DFT results

r²SCAN predicts that BaSi2 in P6/mmm has a lattice parameter a of 4.133 Å and a lattice constant c of 5.108 Å. As measured, it has a = 4.39, c = 4.83 Å (diffraction).
HSE gives the Rb$_3$CoH$_6$ (110) surface in Fm$\bar{3}$m, No. 225 (6.0 Å film) a conduction band minimum below the vacuum level of 1.13 eV.
optPBE-vdW gives Ba$_4$FeBi$_3$O$_{12}$ in Im$\bar{3}$m, No. 229 a largest local magnetic moment (spin contribution) of 3.448 μB.
r²SCAN gives substitutional Ru on the Fe site in Fe$_2$CoPt$_3$Ni$_2$ in Pmmm, No. 47 (1 in 8) a lattice parameter a of 3.644 Å, a unit-cell parameter b of 3.810 Å, a lattice constant c of 7.491 Å, an average distance from the dopant site to its 12 nearest neighbors of 2.655 Å and a relative change in mean atomic volume of 0.651 %.